Simulation summary

[GGA-PBE] VMn2BiO7 (Cm, no. 8): mean atomic volume = 12.6 Å³/atom
[GGA-PBEsol] Al6NbTa (C2/m, no. 12): mean atomic volume = 15.6 Å³/atom
[GGA-PBE] Cu4MgS5 (R3m, no. 160): mean atomic volume = 18.8 Å³/atom
[PET-OMat-S (machine-learned potential)] FeAl (Pm-3m), +1.6% biaxial strain in the (001) plane: mean atomic volume = 12.0 Å³/atom; vs measured: unstrained FeAl (Pm-3m): volume 12.32 Å³/atom (diffraction)
[GGA-PBEsol] Sn4CuAu3 (P2/m, no. 10), +3% uniaxial strain parallel to [001]: mean atomic volume = 21.6 Å³/atom
[GGA-PBEsol] BaMoS4 (I41/a): mean atomic volume = 27.3 Å³/atom
[PET-OMat-S (machine-learned potential)] Y2GeMoS8 (I-4m2, no. 119): mean atomic volume = 25.3 Å³/atom
[PBE+D3] AgLiB2 (P-6m2, no. 187), pressure: 6 GPa: mean atomic volume = 10.6 Å³/atom